compound; symmetry; method; volume [A^3/atom]; experimental value
tetragonal MgBaAsCl; P4/nmm; PBEsol; 29; -
trigonal tellurium; -; revPBE; 37; volume 34.00 Å³/atom (diffraction)
hexagonal HfSiC2; P63mc; PET-OMAD-S (machine-learned potential); 13; -
orthorhombic Ga2AgFe; Amm2; MACE-MPA-0 (machine-learned potential); 15; -